At the DD-r2SCAN level, the complex formed by interstitial carbon and substitutional arsenic (C(i)–As(Si)) in diamond cubic Si (#227) (net magnetization 1 μB (q = 0), 0 μB (q = -1)) (remark: it has rearranged away from the named sites; from an extrapolated curve; such barriers missed their lab check, and real ones can be far lower) shows a classical barrier to hole trapping by the defect in charge state -1, from configuration-coordinate curves of 2.02 eV.
According to B2GP-PLYP-D3(BJ)//ωB97X-D3(BJ), the splitting of a free SiH3Br molecule into neutral SiH3 and Br fragments (remark: not checked against measurements) has an energy required to break the bond at T = 0 K of 3.87 eV.
According to r2SCAN-D4//ωB97X-D3(BJ), the gas-phase dissociation WF2Cl3 → WFCl3 + F (remark: not checked against measurements) has an energy required to break the bond at T = 0 K of 4.81 eV.
At the scalar-relativistic r2SCAN level, the Cl + Sn system (two neutral atoms in free space) (lowest state found, V(r)/(Z_1Z_2e²/4πε_0r)) (remark: not checked against measurements) shows a screening function at r = 1.2 Å of 0.00600, a screening function at r = 1.3 Å of 0.00430, a screening function at r = 1.4 Å of 0.00297, a screening function at r = 1.5 Å of 0.00193, a screening function at r = 1.6 Å of 0.00115 and a screening function at r = 1.8 Å of 0.000120.
At the r2SCAN+rVV10 level, a ferroelectric o-phase (Pca21) Hf0.5Zr0.5O2 (001) layer between two grounded W (110) contacts (8 cation planes thick, ordered alloy, bcc W strained to fit the film, abrupt single-domain model, polarization counted from cubic fluorite, with 1/2 O removed and 1/2 N added for each outermost cation at its top interface, polarized away from the top interface, at the interface that the polarization points toward) (remark: not checked against measurements) shows a distance between the film's outermost cation plane and the first electrode plane of 2.55 angstrom, a rumpling of the electrode's first atomic plane of 0.33 angstrom, an areal Bader charge density of the nearer half of the electrode of -0.08 e/nm², a ⟨q_Bader⟩ of the film's outermost O atoms of -1.26 e and a maximum protrusion of film oxygen beyond the film's outermost cations of 0.89 angstrom.
According to CCSD(T)//ωB97X-D3(BJ), the O⁻ + IrOBr⁺ ion-pair channel of gas-phase IrO2Br under electron impact (remark: not checked against measurements; some of this molecule's thresholds have a large triples correction; spin-contaminated) has a thermodynamic energy threshold E_thr at 0 K of 13.48 eV.
At the B2GP-PLYP-D3(BJ)//ωB97X-D3(BJ) level, gaseous Hf(MeCp)Me (name: methyl(methylcyclopentadienyl)hafnium) (remark: not checked against measurements; spin-contaminated) shows an EA_vert of 0.37 eV, an EA (adiabatic) of 0.42 eV and a VDE of the anion of 0.42 eV.
According to LAK + Boltzmann transport with a constant mean free path, CaNi2Ge2 (#139) (r2SCAN-relaxed structure) (remark: the same calculation in r2SCAN missed its lab check) has an apparent carrier concentration from the magnitude of the mean Hall coefficient at 295 K of 13.2 ×10²² cm⁻³ and a Hall mobility per nm of mean free path at 295 K of 0.483 cm2/V·s.
According to PBEsol on r2SCAN+rVV10 geometries, rutile-type TiO2 with 1 substitutional Mg on the Ti sublattice and 1 vacancy on the O sublattice per 16-formula-unit cell (lowest-energy arrangement identified, zero stress, space group Cm (No. 8), axes of the ideal rutile cell with a ≤ b) (remark: not checked against measurements) has a site-averaged aa component of the O Born effective charge tensor of -2.89 e, a mean Born effective charge Z*_bb of O of -2.89 e and an average c-axis Born charge of oxygen of -3.55 e.
According to RPBE, NiAl (#221) (under a sustained equitriaxial tensile stress of 2 GPa) has an a-axis lattice constant of 2.929 angstrom. Measurements on NiAl (Pm-3m) at ambient pressure find a = 2.88 Å.
According to transition-state theory on HSE06-D3(BJ)//r2SCAN+rVV10, the reaction C3H7Cl2OSi* + H* → C3H8Cl2OSi at a full inhibitor layer of trichloro(propyl)silane (bound by Si(nPr)Cl3 + H* → SiC3H7Cl2* + HCl; 2.7 per nm²) on amorphous Al2O3 with 7.2 OH/nm² (1.11 nm² supercell) (remark: r2SCAN+rVV10 missed its lab check on layers' densities and losses; one patch of a glass that a learned potential made; the slab has a lower form) has an Arrhenius E_a of the forward reaction at 250 °C of 0.69 eV, a log10(k_f/s⁻¹) at 250 °C of 5.8, a log10(k_−1/s⁻¹) for the reverse step at 250 °C of 12.8, a k_B T² d ln k_des/dT for the gaseous product at 250 °C of 1.08 eV and a log10 of the desorption rate constant of the gaseous product in s⁻¹ at 250 °C of 8.1.
At the harmonic transition-state theory on rev-vdW-DF2 level, the surface step CH3CH2C(C)O* + O* → CH3CHC(C)O* + OH* on the (321) face of molybdenum (remark: this method missed its lab check on barriers) shows a base-10 logarithm of the per-site forward rate constant in s⁻¹ at 200 °C and unit coverages of 0.4, a base-10 logarithm of the per-site forward rate constant in s⁻¹ at 300 °C and unit coverages of 2.6, a base-10 logarithm of the per-site forward rate constant in s⁻¹ at 400 °C and unit coverages of 4.1 and a common logarithm of the rate constant of the back reaction in s⁻¹ per site, at 300 °C and unit coverages of 7.3.
At the optB88-vdW//rev-vdW-DF2 level, tmeda adsorbed on Co(0001) (tmeda: tetramethylethylenediamine) (remark: the same calculation in rev-vdW-DF2 missed its lab check on binding energies) shows an adsorption free energy in the harmonic approximation at 200 °C and 10 Pa of -0.08 eV, an adsorption free energy in the harmonic approximation at 300 °C and 10 Pa of 0.22 eV and an adsorption free energy in the harmonic approximation at 400 °C and 10 Pa of 0.51 eV.
At the rev-vdW-DF2 level, SiH2CH3* on Si-terminated Mo5Si3(110) shows a nearest surface Mo distance from adsorbate Si of 2.49 angstrom, a nearest surface Mo distance from adsorbate H of 1.84 angstrom, a d_C–H of the adsorbed species of 1.10 angstrom, a d_C–Si of the adsorbed species of 1.89 angstrom and a largest Si-H bond length inside the adsorbate of 1.64 angstrom.
At the r2SCAN level, a Ga atom (bonded to 4 O; 3.86 Å from the defect) at interstitial H (charge -1; as H on metal; nearest metals Zn at 1.6 Å, Zn at 1.9 Å, Zn at 2.6 Å, Zn at 2.8 Å and Zn at 2.9 Å) in amorphous In-Ga-Zn oxide (In:Ga:Zn = 1:1:4) (remark: not checked against measurements; a learned potential made the glass; usually not the lowest form at this charge; includes a lasting rearrangement of the glass; without the cell's charged background, about 0.2 eV higher per unit of positive charge; with the core hole its sign may differ) shows an initial-state Ga 1s core-level binding energy shift relative to the Ga average in the defect-free film of 0.40 eV and a Ga 1s binding energy shift without final-state effects, relative to the same atom in the absence of the defect of 0.20 eV.
According to PW6B95-D3(BJ)//ωB97X-D3(BJ), the product complex of the gas-phase silylation Cu(iPr-amd) + SiH4 → Cu(SiH3) + HiPr-amd (singlet; HiPr-amd: N,N'-diisopropylacetamidine, iPr-amd: N,N'-diisopropylacetamidinate) (remark: not checked against measurements) has a H − H(separated reactants) at 298 K of -153.2 kJ mol⁻¹.
According to CCSD(T)//ωB97X-D3(BJ), the splitting of a free AgCl(PH3) molecule into neutral Ag(PH3) and Cl fragments (remark: not checked against measurements) has an energy required to break the bond at T = 0 K of 4.31 eV.
According to ωB97X-D3(BJ), gaseous SiH2Et2⁺ (doublet, cation of: diethylsilane) has a H–Si–H interatomic angle of 115 °.
At the r2SCAN+rVV10 level, the reaction Hf(NMe2)4 → C8H23HfN4* + H* (by C-H scission; Hf(NMe2)4 = tetrakis(dimethylamido)hafnium) at a full inhibitor layer of acetylacetone (enol) (bound by Hacac → C5H7O2* + ½ H2; 2.4 per nm²), less one molecule per cell, on clean platinum (111) surface (1.67 nm² supercell) (remark: not checked against measurements) shows a ΔE_TS (vs. separated reactants) of -0.91 eV, an activation barrier from the adsorbed state of 0.43 eV, a shift of the transition-state energy by the inhibitor, inhibited less uninhibited surface, each at its best site of 2.62 eV and an adsorbed-product state energy with respect to the isolated reactants of -1.64 eV.
At the r2SCAN level, Ni at the (10-12)[1-210] symmetric tilt grain boundary in hcp Ru (most stable site, one solute atom per 0.69 nm²) shows a distance from the Ni solute to the nearest Ru atom of 2.51 angstrom, a Ni solute charge from Bader analysis of -0.02 e, a Hirshfeld magnetic moment of the Ni solute of 0.00 μB and a Ni solute Voronoi volume of 12.5 Å³.
At the HSE06 on r2SCAN geometries level, substitutional Ni on the Si site at the Si-core 30° Shockley partial in the basal plane of SiC (#186) (4H polytype, Burgers vector 1/3⟨1-100⟩, line along ⟨11-20⟩, glide plane (0001), core structure: glide set, with its core atoms paired along the line, one defect per 12.3 Å of line) (remark: not checked against measurements) shows an equilibrium charge state q at the dislocation core for E_F = E_VBM + E_g/2 of 0.00 e, a thermodynamically stable defect charge state in bulk, midgap Fermi level of -1 e, an ε(0/-1) − E_VBM,bulk at the core of 1.62 eV, a +1/0 charge-state transition energy in the bulk crystal, away from the dislocation, referenced to the bulk valence band edge of 0.40 eV, a 0/-1 charge-state transition energy in the bulk crystal, away from the dislocation, referenced to the bulk valence band edge of 0.82 eV and a -1/-2 charge-state transition energy in the bulk crystal, away from the dislocation, referenced to the bulk valence band edge of 2.28 eV.
According to harmonic transition-state theory on optB88-vdW//rev-vdW-DF2, the reaction TiCpCl2* → TiCl2* + (Cp)* on Si-terminated C54-TiSi2(111) (remark: the same calculation in rev-vdW-DF2 missed its lab check on barriers; the saddle is mainly another motion than the bond's breaking) has a log10(k_1/s⁻¹), forward step, T = 200 °C of 2.7, a log10(k_1/s⁻¹), forward step, T = 300 °C of 4.6 and a log10(k_1/s⁻¹), forward step, T = 400 °C of 5.9.
According to PBEsol ΔSCF on r2SCAN+rVV10 geometries, a Mo atom (in Cl4Mo; bonded to 4 Cl, and to Si of the surface) of reacted MoCl5 (split into Cl4Mo (on Ni and Si) and Cl (on Si)) on clean (010) face of orthorhombic NiSi (Pnma, shortest axis b) (0.89 nm⁻² coverage) (remark: not checked against measurements; the thin slab distorts; the surface is metastable, as it has a lower form; other products may be lower; about the mean of a spin-split line; less sure for a transition metal in a compound) has a Mo 3d5/2 binding energy plus the adsorbate-free surface's work function minus the 3d5/2 binding energy of Mo bonded to 6 C in gaseous molybdenum hexacarbonyl of -2.23 eV.
At the harmonic transition-state theory on RPBE//rev-vdW-DF2 level, the surface step CH2CO* + O* → CHCO* + OH* on the (111) face of nickel shows a base-10 logarithm of the per-site forward rate constant in s⁻¹ at 200 °C and unit coverages of 3.0, a base-10 logarithm of the per-site forward rate constant in s⁻¹ at 300 °C and unit coverages of 4.8, a base-10 logarithm of the per-site forward rate constant in s⁻¹ at 400 °C and unit coverages of 6.1 and a common logarithm of the rate constant of the back reaction in s⁻¹ per site, at 300 °C and unit coverages of 2.8.